DFT results

| formula | space group | case | method | remark | result | measured |
|---|---|---|---|---|---|---|
| Ag2CdGeS3Te | Pm, no. 6 | - | r²SCAN | - | ΔHf -0.36 eV/atom | - |
| Cd2SnS2Te | P-3m1, no. 164 | - | WC | - | density of electronic states g(E) within roughly 0.2 eV on either side of the Fermi level 0.156 states/eV per atom | - |
| C4H12F4O2S2Sn2 | P-1, no. 2 | at 1.5 GPa | r2SCAN+D3(BJ) | - | unit-cell parameter a 5.393 Å; unit-cell edge length b 7.501 Å; c lattice constant 7.550 Å; mass density 2.853 g/cm³; mean nearest-neighbour distance 1.383 Å; shortest S–neighbor distance in the first coordination shell 1.537 Å | C4H12F4O2S2Sn2 (P-1): a = 5.672, b = 7.76, c = 7.88 Å (single crystal, 100 K, single-crystal X-ray diffraction, on the paper's own axes) |
| FeCo7 | P-6m2, no. 187 | - | r²SCAN | - | density of electronic states g(E) within roughly 0.2 eV on either side of the Fermi level 0.907 states/eV per atom; degree of spin polarisation around EF -73.80 %; largest local spin magnetic moment μ_spin 2.870 μ_B | - |
| Co3PdNi4 | C2/m, no. 12 | -2% biaxial strain in the (100) plane | GGA-PBEsol | - | maximum first-shell Pd–neighbour separation r_max 2.554 Å; strain perpendicular to the (100) plane 2.213 % | - |
| Ta2MnOs | P4/mmm | - | DFT-LDA | - | magnetization M 0.04 μ_B/atom | - |
| IrS2 | P42/mnm | - | GGA-PBEsol | - | density of electronic states g(E) within roughly 0.2 eV on either side of the Fermi level 0.916 states/eV per atom | - |
| VRh | P4/mmm, no. 123 | +2% uniaxial strain along [100], other dimensions held | optB88-vdW | - | calculated band gap 0.00 eV | - |
| Ti2Ni4AlGa | P4/mmm, no. 123 | - | AM05 | doubtful: it relaxed to a cell whose proportions differ from the given one's by over 8% | ΔHf -0.48 eV/atom | - |
| Mg2ScNbO6 | Fm-3m, no. 225 | - | SevenNet-l3i5 (machine-learned potential) | - | atomic volume 12.9 A^3/atom | - |
| Ge4SeTe3 | Pm, no. 6 | - | GGA-PBEsol | - | G_VRH 32.63 GPa; VRH-averaged elastic modulus E 78.71 GPa; polycrystalline Poisson's ratio ν (Hill average) 0.206; polycrystalline longitudinal sound velocity 3.769 km s⁻¹; shear sound speed (polycrystalline) 2.293 km s⁻¹ | - |
| NiAg5 | Cmmm, no. 65 | - | PET-OMat-S (machine-learned potential) | - | lowest zone-center optical phonon frequency (negative if imaginary) 91.50 1/cm | - |